When Hg3Te2At2 [I213] is calculated with r2SCAN+rVV10, the V/N is 37 A^3/atom.
We ran DFT (PBE) on KAsSe2 [No. 9] and found that its V/N is 34 A^3/atom. In experiments on KAsSe2 (P1), the volume is 30.79 Å³/atom (diffraction).
When Ta2VB4C [P63/mmc] is calculated with r2SCAN meta-GGA, the V/N is 9 A^3/atom.
We ran r2SCAN+U on Mg6FeO8 [Fm-3m] and found that its V/N is 10 A^3/atom.
When Rb2GeO3 [No. 15] is calculated with r2SCAN+U, the V/N is 17 A^3/atom. As measured, Rb2GeO3 (P21/c) has a volume of 19.72 Å³/atom (diffraction).
When CuInGaO4 [R3m] is calculated with r2SCAN meta-GGA, the V/N is 12 A^3/atom.
When CoCrSiP [No. 4] (no spin) is calculated with r2SCAN meta-GGA, the V/N is 11 A^3/atom.
When Mn2UB2 [No. 139] is calculated with r2SCAN meta-GGA, the V/N is 12 A^3/atom.
We ran r2SCAN+D4 on C8H20NCl5 [P-42m] and found that its V/N is 11 A^3/atom.
We ran r2SCAN+rVV10 on V2Na2P2O [No. 139] and found that its V/N is 16 A^3/atom.
We ran DFT (PBE) on HfLiRbF6 [No. 216] and found that its V/N is 16 A^3/atom.
We ran r2SCAN meta-GGA on K2PH2 [No. 8] and found that its V/N is 25 A^3/atom.
We ran DFT (PBE) on Pd2Ni5Mn [No. 71] and found that its V/N is 12 A^3/atom.
We ran r2SCAN meta-GGA on Co2Be2Si [I4/mmm] and found that its V/N is 9 A^3/atom.
When V4SrCs2O12 [No. 123] is calculated with r2SCAN+rVV10, the V/N is 18 A^3/atom. As measured, V4SrCs2O12 (P4/mmm) has a volume of 18.41 Å³/atom (diffraction).
When AgSrSF [No. 129] is calculated with HSEsol, the V/N is 18 A^3/atom.